{"compound": "α-MoB", "system": "at 4 GPa", "measured": "MoB (α, I41/amd) at ambient pressure: density = 8.65 g/cm³; MoB (α, MoB type, I41/amd) at ambient pressure: a = 3.11, c = 16.97 Å", "method": "DFT (r2SCAN)", "unit cell dimension a [Å]": 3.103, "unit cell dimension c [Å]": 16.90, "density [g/cm^3]": 8.717, "mean NN distance [Å]": 2.081, "minimum distance from Mo to its nearest neighbors [Å]": 2.304, "maximum first-shell bond length around molybdenum [Å]": 2.497}
{"compound": "Sn8Bi2AsP3", "space_group": "Pm", "method": "r²SCAN+rVV10", "atomic volume [Å^3/atom]": 25.8}
{"compound": "NiAl3", "space_group": "Pmmm", "system": "-2.4% biaxial strain in the (010) plane, other dimensions held", "method": "EAM (force field)", "strain energy [meV per atom]": 15.26, "average in-plane stress (tensile positive) [GPa]": -8.022}
{"compound": "Y4AsP2Se", "space_group": "P2/m", "method": "DFT-PBEsol", "min. optical phonon freq. at Γ (imag. as negative) [1/cm]": 102.1}
{"compound": "Hf2FeN", "space_group": "R-3m", "method": "MACE-MPA-0 (machine-learned potential)", "min. optical phonon freq. at Γ (imag. as negative) [1/cm]": 64.13}
{"compound": "Hg3Zn4Te7", "space_group": "Cm", "method": "DFT (r2SCAN)", "atomic volume [Å^3/atom]": 31.3}
{"compound": "ordered Cd0.75Zn0.25S0.5Te0.5", "space_group": "R3m", "system": "-1% biaxial strain in the (0001) plane", "method": "HISS+SOC", "computed band gap [eV]": 0.91}
{"compound": "ordered Ba0.25Sr0.75O2", "space_group": "Pmm2", "method": "DFT (LDA)", "computed band gap [eV]": 2.17}
{"compound": "C2H4N2S2", "space_group": "P21/c", "method": "evGW@r²SCAN", "computed direct gap E_g,dir [eV]": 4.645}
{"compound": "Au2In2Sb", "space_group": "P-3m1", "method": "DFT-PBEsol", "atomic volume [Å^3/atom]": 23.5}
{"compound": "Zn4Cu3", "space_group": "I4/mmm", "system": "+1.5% uniaxial strain along [110]", "method": "DFT (r2SCAN)", "mean density of states in a window of roughly ±0.2 eV centred on E_F [states/eV per atom]": 0.216, "strain energy [meV per atom]": 1.570, "stress along the uniaxial loading direction (positive for tension) [GPa]": 2.591}
{"compound": "PuB6", "space_group": "P4/mmm", "method": "rVV10", "computed band gap [eV]": 0.00}
{"compound": "SrMgZnF6", "space_group": "P312", "system": "+0.5% biaxial strain in the (0001) plane", "method": "hybrid DFT (HSE06)", "computed band gap [eV]": 7.73}
{"compound": "8H-ZnS", "space_group": "P6_3mc", "system": "-2.4% biaxial strain in the (11-20) plane", "measured": "unstrained ZnS (8-layer polytype, P63mc): volume = 19.71 Å³/atom (diffraction)", "method": "DFT-PBEsol", "atomic volume [Å^3/atom]": 18.7}
{"compound": "Sn3Zr2SSe9", "space_group": "P3m1", "system": "+3% uniaxial strain along [11-20], other dimensions held", "method": "rev-vdW-DF2", "computed direct gap E_g,dir [eV]": 0.733}
{"compound": "Pt7Pd", "space_group": "Fm-3m", "system": "+2.25% biaxial strain in the (001) plane, other dimensions held", "method": "PET-MAD-S 1.6 (machine-learned potential)", "strain energy [meV per atom]": 19.52, "average in-plane stress (tensile positive) [GPa]": 8.681}
{"compound": "ordered Sc3Sn0.5Ge0.5S2", "space_group": "C2/m", "method": "r²SCAN+rVV10", "mean density of states in a window of roughly ±0.4 eV centred on E_F [states/eV per atom]": 0.503}
{"compound": "Sr2LuBiO6", "space_group": "C2/m", "system": "-0.8% biaxial strain in the (010) plane", "method": "PET-OMat-S (machine-learned potential)", "strain energy [meV per atom]": 1.547, "average in-plane stress (tensile positive) [GPa]": -2.114}
{"compound": "Cr3FeS4", "space_group": "I-42m", "method": "DFT-PBEsol", "remark": "doubtful", "total magnetic moment per atom [Bohr magnetons per atom]": 0.99}
{"compound": "SrSiO3", "space_group": "Pm-3m", "system": "-1.5% biaxial strain in the (001) plane, other dimensions held", "method": "DFT (r2SCAN)", "strain energy [meV per atom]": 8.028, "average in-plane stress (tensile positive) [GPa]": -8.531}
{"compound": "RhAg3Cu4", "space_group": "I4/mmm", "method": "MACE-MPA-0 (machine-learned potential)", "bulk elastic modulus [GPa]": 116}
{"compound": "Ca2HfBiO6", "space_group": "R3", "system": "+3% uniaxial strain along [1-100]", "method": "MS0", "mean density of states in a window of roughly ±0.2 eV centred on E_F [states/eV per atom]": 0.360}
{"compound": "Al4GaN4As", "space_group": "I-4m2", "system": "-1.5% uniaxial strain along [001]", "method": "DFT-PBEsol", "mean density of states in a window of roughly ±0.2 eV centred on E_F [states/eV per atom]": 0.122, "strain energy [meV per atom]": 0.926, "stress along the uniaxial loading direction (positive for tension) [GPa]": -1.627}
{"compound": "AlSbSe", "space_group": "P21/m", "system": "on the lattice of AlAsSe", "method": "rev-vdW-DF2", "remark": "doubtful", "reciprocal of the direction-averaged inverse hole effective mass [m_e]": 0.272}